Computed values

Yb2Tl (space group Pnma) / a learned potential, at 300 K with vibrations, on a structure that the potential relaxed and DFT didn't / volume at 300 K with vibrations by a learned potential 30.39 Å³ per atom [experiment: volume 31.13 Å³/atom (diffraction)]
ZrBrCl4 (space group C2) / r2SCAN / density-of-states mass of the electrons 7.04 mₑ / electron mass in the lightest direction in r2SCAN 0.45 mₑ / electrons' distance to the next band at their edge 1.14 eV / density-of-states mass of the holes 8.12 mₑ / hole mass in the lightest direction 3.84 mₑ / hole mass in the heaviest direction 46.83 mₑ
AcThP2 (space group R-3m) / r2SCAN / phonon-limited resistivity at 300 K along the best direction in r2SCAN 16.38 μΩ cm / ratio of the highest to the lowest resistivity by direction in r2SCAN 1.1 / phonon-limited resistivity at 77 K by Ziman's formula in r2SCAN 2.65 μΩ cm / rise of the phonon-limited resistivity with temperature at 300 K in r2SCAN 0.37 % per K / Drude lifetime of the electrons at 300 K 15.1 fs / plasma energy in r2SCAN 4.32 eV
CuBe2Ta3N3 (space group P3m1) / r2SCAN / formation energy -0.72 eV/atom
LaIrSi2 (space group Cmcm) / r2SCAN+rVV10 / volume 19.3 Å³/atom
Sr2HfSnO6 (space group P21/m) / r2SCAN / calculated least direct gap 4.42 eV
CsHS (space group P4/nmm) / r2SCAN+rVV10 / calculated band gap 3.24 eV
Ir4PtBe7 (space group P4/mmm) / PBE / calculated band gap 0.00 eV